InAl₂P₂As (P3m1) by r²SCAN → volume 23 Å³ per atom
PbSe (Pm-3m) by rVV10 → volume 27 Å³ per atom [experiment: PbSe (Fm-3m): volume 28.67 Å³/atom (298 K, diffraction)]
ordered W₀.₅Mo₀.₅ (Cmmm), ε_biax = +0.75% in the (010) plane by EAM (force field) → volume 16 Å³ per atom
Ag₂MgHfSe₄ (P3̄m1) by PET-OMat-S (machine-learned potential) → volume 25 Å³ per atom